First-principles data

Task: estimate the DFT (r2SCAN) result for a (112)-oriented tetragonal Pt$_{3}$Sb surface (I4/mmm).
Answer: workfunction 4.9 eV

Q: What does DFT (r2SCAN) give for BaCu2S2 (Pnma)?
A: The volume is 19 Å³ per atom.
As measured, BaCu2S2 (Pnma) has a volume of 19.51 Å³/atom (diffraction).

Q: What does DFT (r2SCAN) give for Sc2O2(SO3) (P21/c)?
A: The net magnetic moment μ is 0.0 μB per atom.

Task: estimate the hybrid DFT (HSE06) result for monoclinic Y(SeO$_{3}$)F (P2$_{1}$/c).
Answer: calculated energy gap 5.8 eV

Q: What does DFT (r2SCAN) give for a neutral platinum vacancy in tetragonal CePtSi (I4$_{1}$md) (in the platinum-rich limit)?
A: The formation energy is 3.0 eV.

Q: What does r²SCANh give for trigonal Hf$_{8}$Ge(CN$_{2}$)$_{3}$N$_{10}$ (P-3m1)?
A: The calculated fundamental gap including spin–orbit effects is 2.84 eV, the ρ$_{calc}$ is 8.23 g/cc and the decomposition energy (negative if stable) is 129 meV atom⁻¹.

Task: estimate the RPBE result for BaAu2Zn3 (C2/m) (compare: structure).
Answer: RPBE equilibrium volume 23.45 Å³ per atom and formation energy computed using the RPBE functional -0.424 eV per atom

Task: estimate the r²SCAN+rVV10 result for rhombohedral Na$_{2}$ZrI$_{6}$ (R-3).
Answer: volume 38 Å³ per atom

Task: estimate the DFT (r2SCAN) result for a neutral In vacancy in BaPt2In5 (Immm).
Answer: change in net spin moment caused by a single vacancy 0.00 μB

Task: estimate the DFT (r2SCAN) result for a (010)-oriented orthorhombic SrAg$_{2}$GeS$_{4}$ surface (I222).
Answer: VBM depth below vacuum 5.5 eV

Q: What does DFT (r2SCAN) give for monoclinic PdAl$_{3}$ (P2$_{1}$/m)?
A: The particle elongation (Gibbs–Wulff construction) is 1.04, the equilibrium crystal shape (ECS) flatness is 1.192, the area fraction of the dominant facet family in the Wulff shape is 16 %, the average surface energy γ$_{avg}$ of the Wulff particle is 1.08 J m⁻², the formation energy E$_{f}$ of 5 nm NPs is -0.326 eV per atom and the sphericity Ψ of the equilibrium particle shape is 0.95.

Q: What does DFT (r2SCAN) give for a (010)-oriented orthorhombic Tm$_{5}$Pt$_{4}$ surface (Pnma)?
A: The hydrogen adsorption energy calculated with the r²SCAN functional is -0.63 eV, the E$_{ads}$ of CO (r2SCAN) is -1.444 eV and the difference in adsorption energy (H minus CO) at the r2SCAN level is 0.81 eV.